DFT results

* LaMnSbO₆ (P312): r2SCAN+rVV10 lowest optical phonon at the zone centre (negative if imaginary) 123.8 cm⁻¹
* CuCNS (P6₃mc), applied [0001]–[112̄0] shear of +3.38%: DD-r2SCANH calculated smallest direct gap 4.208 eV [experiment: CuCNS (rhombohedral beta-CuCNS, R3m): smallest direct gap = 3.84 eV (film, UV-vis absorption)]
* Sc₂TiO (P6₃/mmc), biaxial ε_∥ = +1%, (0001) plane: SevenNet-l3i5 (machine-learned potential) volume 16.2 Å³ per atom
* CaVIrGe₂ (I4̄m2): HSE calculated band gap 0.00 eV